## La2ScAlO6 [C2/m]
PBEsol0 results
calculated electronic band gap: 6.17 eV

## monoclinic NbVMo4 [P21/m], +2.4% biaxial strain in the (001) plane, other dimensions held
DFT-PBEsol results
density of electronic states g(E) within roughly 0.4 eV on either side of the Fermi level: 0.610 states/eV per atom
strain energy E_s: 29.46 meV per atom
mean in-plane normal stress in the tension-positive convention: 12.18 GPa

## AlB2-type TaB2 [P6/mmm], on the lattice of MoB2
rev-vdW-DF2 results
compression modulus: 342 GPa
experiment: TaB2 (AlB2-type hexagonal, P6/mmm): bulk modulus 336.3 GPa (powder, equation of state from high-pressure X-ray diffraction)

## orthorhombic ZrTi5Ga2O2 [Amm2]
DFT-PBEsol results
E_form: -1.43 eV atom⁻¹